Calculated properties

At the r2SCAN level, trigonal PdPtSb2 (P-3m1) shows a volume of 21 Å³ per atom. According to SevenNet-l3i5+D3(BJ) (machine-learned potential), trigonal Na6OS2 (P-3m1) has a volume of 18 Å³ per atom. According to LDA, trigonal Y3AgZn2 (P-3m1) has a volume of 21 Å³ per atom. According to optB88-vdW, orthorhombic WPd2 (Immm) has a volume of 15 Å³ per atom. According to PBEsol, tetragonal carborundum (P4_2/mnm) (biaxially strained by +0.8% in the (001) plane) has a volume of 11 Å³ per atom. Measurements on unstrained SiC (R3m) find a volume of 10.35 Å³/atom (diffraction). At the SCAN+rVV10 level, trigonal SbAuNiSn (P3m1) shows a volume of 19 Å³ per atom. According to PET-MAD-S 1.6 (machine-learned potential), orthorhombic Ta2NbAsP2 (Amm2) has a volume of 16 Å³ per atom. At the HSE06 level, monoclinic Ba2CaB2Se6 (C2/m) shows a volume of 28 Å³ per atom. According to BEEF-vdW, tetragonal Ti3Rh5 (P4/mmm) has a volume of 15 Å³ per atom. Experiment gives Ti3Rh5 (Pbam) a volume of 14.24 Å³/atom (diffraction). According to LDA, CsKLi2Te2 (P4mm) has a volume of 30 Å³ per atom. According to PBEsol, rhombohedral CaSc2TiO6 (R-3) has a volume of 13 Å³ per atom. According to HSE06, Zn5NiO6 (C2/m) has a volume of 10 Å³ per atom. At the PBEsol level, hexagonal Nb4Li3 (P6/mmm) shows a volume of 16 Å³ per atom. According to SevenNet-0+D3(BJ) (machine-learned potential), rhombohedral ordered Sc0.4Ga0.2Al0.4N (R3m) has a volume of 10 Å³ per atom. According to r2SCAN, tetragonal Zr2MoAg (P4/mmm) has a volume of 19 Å³ per atom. At the MS0 level, monoclinic Sr2Ca4Te5Se (C2/m) shows a volume of 34 Å³ per atom. At the PBEsol level, cubic BaCoIn3 (Pm-3m) shows a volume of 25 Å³ per atom. According to HSE06, monoclinic ordered CsK0.5Rb0.5AuP (Pm) has a volume of 33 Å³ per atom. At the r2SCAN level, tetragonal Li4OI2 (I4/mmm) shows a volume of 19 Å³ per atom. According to HSE06, monoclinic ordered CdPbAs0.5PSb0.5 (C2) has a volume of 30 Å³ per atom. At the HSE06 level, orthorhombic CsLi2Cl3 (Immm) shows a volume of 25 Å³ per atom. At the MS-B86bl level, orthorhombic AlBNAs (Pmm2) shows a volume of 12 Å³ per atom. At the rMS-RPBEl level, FrAsN2 (Fd-3m) shows a volume of 18 Å³ per atom. According to PET-OMat-S (machine-learned potential), orthorhombic La3SbAs2 (Immm) has a volume of 31 Å³ per atom.